BaScAuS3 (space group Cmcm), silver atom occupying a gold lattice site (Ag_Au), site fraction 1/6 / PBEsol / calculated max. energy gap near E_F: 1.096 eV / calculated gap between the highest occupied and lowest unoccupied levels: 1.096 eV
BaLaPd2Sb2 (space group P-3m1), (11-20) surface, 9.1 Å film / HSE06 (remark: doubtful: it includes the strain energy of another functional's geometry) / surface formation energy: 0.8 J/m2
SrCaAg (space group I4mm) / PBEsol / atomic volume: 32 Å3/atom
SnGeSeTe (space group R3m), (010) surface, 4.2 Å film / LDA (remark: doubtful: it includes the strain energy of another functional's geometry) / surface formation energy: 0.3 J/m2
wolframite-type magnesium molybdate / TM / calculated energy band gap: 2.6 eV; vs measured: MgMoO4 (C2/m): band gap 4.97 eV (single crystal, optical absorption edge)
LuYO4 (space group Cm), (010) surface, 9.1 Å film / LDA (remark: doubtful: it includes the strain energy of another functional's geometry) / surface formation energy: 1.6 J/m2
MgSc2Sn (space group P4/mmm), neutral Sn vacancy, 32-atom cell / r²SCAN / mean outward displacement of first-shell atoms from the defect site: 0.010 angstrom / greatest distance moved by any host atom: 0.071 angstrom
TiNb2Ru6Al3 (001) surface (space group Immm), slab thickness = 19.4 Å / PBEsol / electron work function: 4.6 eV
CoC6N6H8O2 (space group C2/m), neutral missing nitrogen atom (V_N) (next to 1 C), 46-atom host supercell / r2SCAN+rVV10 / mean outward displacement of first-shell atoms from the defect site: -1.067 angstrom / greatest distance moved by any host atom: 1.214 angstrom
rubidium chlorochromate (space group P21/c) / MGGAC / calculated max. energy gap near E_F: 2.994 eV / calculated gap between the highest occupied and lowest unoccupied levels: 2.994 eV
double perovskite NaMgLaTeO6, vanadium atom occupying a tellurium lattice site, site fraction 1/4 / r²SCAN / absorption edge at α = 10 μm⁻¹: 3.865 eV / reflectance at 589 nm: 10.25 % / 589 nm refractive index: 1.934 / absorption index k at 589 nm: 0.105 / 193 nm refractive index: 1.994 / absorption index k at 193 nm: 0.560
dicadmium stannate (space group Pbam), aluminum atom occupying a tin lattice site (Al_Sn), site fraction 1/4 / r2SCAN+rVV10 / calculated max. energy gap near E_F: 1.190 eV / calculated gap between the highest occupied and lowest unoccupied levels: 0.000 eV
MgHg3SeTe3 (space group Pmm2) / r²SCAN (remark: doubtful: the gap is so narrow that the bands may be inverted) / electron effective mass: 0.04 m_e
Na6MgSn2 (001) surface (space group C2/m), slab thickness = 9.2 Å / r2SCAN+SOC / electron affinity χ: 2.6 eV
Cu2CdSnSeTe3 (space group Cm), Hg substituting for Cu, 1 in 8 / PBEsol / electronic density of states near the Fermi level (within about 0.4 eV): 0.219 states/eV per atom
SnWMoSeS5 (space group Cm) / rev-vdW-DF2 / atomic volume: 20 Å3/atom